compound & space group & measured & theory & result \\
\hline
inverse spinel In2MgS4 & Imma, No. 74 & In2MgS4 (Fd-3m): volume = 21.80 Å³/atom (diffraction) & DFT-r2SCAN & mean atomic volume 22.2 Å³ per atom \\
PdLi3HF2 & P-6m2, No. 187 & - & DFT-r2SCAN & ΔE_f -1.87 eV per atom \\